{"formula": "tetragonal GaZnN₂", "sg": "#115", "xc": "r2SCAN", "volume per atom [Å³/atom]": 11.6}
{"formula": "rhombohedral TaLaSr₂O₆", "sg": "#148", "xc": "r2SCAN", "volume per atom [Å³/atom]": 15.2}
{"formula": "LiNbO3-type ZnGeO₃", "sg": "#161", "xc": "PBEsol", "heat of formation [eV atom⁻¹]": -1.62}
{"formula": "tetragonal Al₃Co₂Mg", "sg": "#123", "xc": "PBEsol", "bulk resistivity × MFP, basal plane [10⁻¹⁶ Ω m²]": 13.01, "ρλ along the c-axis [10⁻¹⁶ Ω m²]": 9.014, "isotropic Poisson ratio (VRH)": 0.347}
{"formula": "Cu2Al2SeSTe2", "sg": "C2", "xc": "PBEsol", "remark": "doubtful", "mean electronic dielectric constant ε∞": 9.181, "direction-averaged n(0)": 3.030}
{"formula": "rhombohedral Zn₂HgCdTe₄", "sg": "#160", "xc": "PET-MAD-S 1.6+D3(BJ) (machine-learned potential)", "heat of formation [eV atom⁻¹]": -0.45}
{"formula": "Ti8Mo2NiPt", "sg": "I4/mmm", "case": "+0.75% biaxial strain in the (100) plane", "xc": "HSE06", "average DOS within approximately ±0.4 eV of the Fermi level [states/eV per atom]": 0.988, "E(ε) − E(0) [meV atom⁻¹]": 1.230, "mean in-plane stress σ∥ (positive = tensile) [GPa]": 1.568}
{"formula": "B2 AlNi", "sg": "#221", "case": "shear strain of +2.25% between the [001] and [110] directions", "xc": "HSEsol", "lowest Γ-point phonon frequency excluding acoustic modes (imaginary reported as negative) [cm-1]": 285.6}
{"formula": "zinc-blende HgTe", "xc": "PET-OMAD-S+D3(BJ) (machine-learned potential)", "remark": "without LO-TO splitting", "ω_max(Γ) [cm-1]": 120, "lab value": "HgTe (zinc blende, F-43m): highest zone-centre phonon 116 cm⁻¹ (film, 1.5 K, resonant Raman scattering)"}
{"formula": "BeSiBiSb", "sg": "Cc", "xc": "PET-OMAD-S (machine-learned potential)", "volume per atom [Å³/atom]": 25.4}
{"formula": "cubic W₂MoTa", "sg": "#225", "case": "lattice fixed to that of TaNbW₂", "xc": "mBEEF", "average DOS within approximately ±0.2 eV of the Fermi level [states/eV per atom]": 0.381, "Fermi velocity averaged over the Fermi surface [10⁵ m/s]": 7.997}
{"formula": "rhombohedral ZnHgCd₂Te₄", "sg": "#160", "xc": "PBEsol", "remark": "doubtful: the gap is so narrow that the bands may be inverted", "harmonic average of the effective mass of holes over crystal directions [m₀]": 0.062}
{"formula": "cubic RhYLiP", "sg": "#216", "xc": "LDA", "harmonic average of the effective mass of holes over crystal directions [m₀]": 0.329}
{"formula": "monoclinic SnBeBaO₄", "sg": "#8", "xc": "r2SCAN", "me* [m₀]": 0.47}
{"formula": "tetragonal GaInAsP", "sg": "#115", "case": "-0.75% uniaxial strain parallel to [001]", "xc": "HSE06", "remark": "without LO-TO splitting", "ω_max(Γ) [cm-1]": 352}
{"formula": "Lu2Sc2N2O3", "sg": "Cm", "xc": "OFR2", "calculated band-gap energy [eV]": 1.91}